Simulation summary

When Co4Fe2SiZn (space group P4/nmm) (2 + 2 superlattice) is calculated with r²SCAN, the V/N is 11.1 A^3/atom.
When CaMgO6Sn2 (space group Amm2) (1 + 1 superlattice) is calculated with HSE06, the V/N is 11.5 A^3/atom.
When BiIn2NiPd (space group P3m1) is calculated with r²SCAN, the V/N is 20.7 A^3/atom.
When Al3CoMoRh (space group Pmma) (2 + 2 superlattice) is calculated with r²SCAN, the V/N is 13.2 A^3/atom.
When Br2Cl2LiTl (space group Cm) (1 + 1 superlattice) is calculated with LDA, the V/N is 24.3 A^3/atom.
When ordered Mg2Zn1.5Cd1.5Co (space group R-3m) (2 + 2 superlattice) is calculated with r²SCAN (remark: doubtful), the V/N is 17.6 A^3/atom.
When AlB2-type zirconium boride (space group P6/mmm) is calculated with PBEsol, the V/N is 10.1 A^3/atom. When it is measured, the volume is 10.18 Å³/atom (diffraction).
When AgAlBrGaS3 (space group Pm) (2 + 2 superlattice) is calculated with PET-OMAD-S (machine-learned potential), the V/N is 23.1 A^3/atom.
We ran MACE-MPA-0 (machine-learned potential) on ordered Sr0.5Ca0.5Pd2Al (space group Pmm2) (1 + 1 superlattice) and found that its V/N is 21.7 A^3/atom.
When AlGaPt2Rh (space group Cmmm) (1 + 1 superlattice) is calculated with PBEsol, the V/N is 14.4 A^3/atom.
When BiLu2O2 (space group I4/mmm) is calculated with PBEsol, the V/N is 18.7 A^3/atom.
We ran PBEsol on BiSeTe (space group C2/m) and found that its V/N is 31.3 A^3/atom.
We ran SevenNet-0 (machine-learned potential) on ordered CuIn0.5Ga0.5O2 (space group R-3m) (2 + 2 superlattice) and found that its V/N is 12.8 A^3/atom.
When BaAu3Ga (space group I4mm) is calculated with MACE-MPA-0 (machine-learned potential), the V/N is 24.4 A^3/atom.
When Pb3S2Sn3Te4 (space group Pm) is calculated with r²SCAN, the V/N is 31.5 A^3/atom.
We ran r²SCAN on MoO4Sn (space group I41md) and found that its V/N is 11.8 A^3/atom.
We ran r²SCAN on AuAlZn (space group P4/nmm) (3 + 3 superlattice) and found that its V/N is 18.1 A^3/atom.
When AuNi2Pd2 (space group Pmmm) (1 + 1 superlattice) is calculated with EAM (force field), the V/N is 13.9 A^3/atom.
When HfZrO4 (space group P21) (4 + 4 superlattice) is calculated with r²SCAN, the V/N is 11.3 A^3/atom.
When ordered Li2Si0.5Ge0.5Te3 (space group Pmm2) (1 + 1 superlattice) is calculated with TPSS, the V/N is 30.3 A^3/atom.
We ran PBEsol+D3(BJ) on wurtzite cadmium(II) selenide (space group P63mc) and found that its V/N is 27.1 A^3/atom. Measurements on it find a volume of 28.05 Å³/atom (diffraction).
We ran r²SCAN on Au2In2Sn (space group P3m1) and found that its V/N is 24.4 A^3/atom.
We ran r²SCAN on HfZrCuAgSn4 (space group Pm) (2 + 2 superlattice) and found that its V/N is 20.7 A^3/atom.
We ran PBEsol on Lu6Al2CO (space group P4/mmm) (2 + 2 superlattice) and found that its V/N is 19.7 A^3/atom.